crystal & symmetry & case & theory & remark & average volume per atom [Å^3/atom] & measured \\
\hline
Mg$_{0.891}$Pb$_{0.109}$S & #225 & disordered solid solution & r²SCAN+rVV10 & - & 18.5 & - \\
V0.25Sn0.75O2 & P42/mnm & random alloy & r²SCAN+U & - & 11.5 & - \\
Ba$_{3}$V$_{1.5}$P$_{0.5}$O$_{8}$ & #166 & disordered solid solution & DFT (r2SCAN) & - & 15.6 & - \\
Sn$_{0.893}$Ge$_{0.107}$S & #62 & disordered solid solution & r²SCAN+rVV10 & - & 24.2 & - \\
AgAl3As2Se2 & P-4m2 & - & DFT (r2SCAN) & - & 23.8 & - \\
TlAcI & #164 & - & r²SCAN+rVV10 & - & 39.5 & - \\
Cu$_{2}$Zn$_{0.875}$Mg$_{0.125}$SiS$_{4}$ & #31 & disordered solid solution & DFT (r2SCAN) & - & 18.0 & - \\
V4O7 & P-1 & - & r²SCAN+U & - & 10.2 & volume = 9.82 Å³/atom (diffraction) \\
TaNbSe & #129 & - & r²SCAN+rVV10 & - & 18.8 & - \\
Ta$_{1.5}$Nb$_{1.5}$B$_{4}$ & #71 & disordered solid solution & DFT (r2SCAN) & - & 10.4 & - \\
NaAgCl4 & P21/c & - & r²SCAN+rVV10 & - & 24.1 & - \\
SrGe$_{0.25}$Si$_{0.75}$O$_{3}$ & #15 & disordered solid solution & DFT (r2SCAN) & - & 15.2 & - \\
YCuSnS₃ & Pnma & - & DFT (r2SCAN) & - & 21.3 & - \\
ZrSe$_{0.519}$Te$_{1.481}$ & #164 & disordered solid solution & r²SCAN+rVV10 & - & 29.9 & - \\
ordered Sr$_{0.5}$Ca$_{0.5}$Br$_{2}$ & #10 & - & r²SCAN+rVV10 & - & 34.4 & - \\
HfSnSe$_{4}$ & #10 & - & r²SCAN+rVV10 & - & 26.0 & - \\
Nb$_{2}$O$_{5}$ & #5 & - & DFT (r2SCAN) & - & 11.3 & Nb2O5 (C2/c): volume = 11.91 Å³/atom (diffraction) \\
Ag3As0.5P0.5O4 & P-43n & random alloy & DFT (r2SCAN) & The cell didn't keep the structure that is given, since the atoms of one kind of site moved 0.28 Å together, so its values are those of a distorted form & 14.1 & - \\
Ga$_{2}$Te$_{5}$ & #9 & - & r²SCAN+rVV10 & - & 32.4 & - \\
Mo$_{0.5}$V$_{0.5}$ & #229 & disordered solid solution & DFT (r2SCAN) & - & 14.4 & - \\
NbS$_{3}$-I & - & - & r²SCAN+rVV10 & - & 19.2 & - \\
LaRhCoGe$_{2}$ & #139 & disordered solid solution & DFT (r2SCAN) & - & 18.1 & - \\
quadruple perovskite CaCu$_{3}$Mn$_{4}$O$_{12}$ & - & - & r²SCAN+U & - & 9.3 & volume = 9.49 Å³/atom (diffraction) \\
LiCrP$_{2}$S$_{6}$ & #15 & - & r²SCAN+rVV10 & - & 20.4 & - \\
Ca2CdI6 & C2/m & - & r²SCAN+rVV10 & - & 38.8 & - \\
Sc$_{2}$Co$_{12}$P$_{7}$ & #174 & - & DFT (r2SCAN) & - & 11.3 & - \\
Fe$_{2}$O(PO$_{4}$) & #15 & - & r²SCAN+U & - & 11.2 & volume = 11.10 Å³/atom (diffraction) \\
Cu2CdGeTe4 & I-42m & - & r²SCAN+rVV10 & - & 28.2 & - \\
AgAlSe$_{1.792}$S$_{0.208}$ & #122 & disordered solid solution & DFT (r2SCAN) & - & 24.2 & - \\
BaSr$_{3}$Ni & #31 & - & r²SCAN+rVV10 & - & 45.0 & - \\
RhVTe$_{4}$ & #8 & - & r²SCAN+rVV10 & - & 25.1 & - \\
Sc$_{5}$SiO$_{5}$ & #12 & - & DFT (r2SCAN) & - & 14.3 & - \\